1. LiCa3OsO6 in R-3c: r2SCAN+D3 m_spin(Os) 1.30 Bohr magnetons; vs observed: ordered moment 2.2 μB (for Os, neutron powder diffraction)
2. β-pyrochlore RbOs2O6: LAK m_spin(Os) 1.06 Bohr magnetons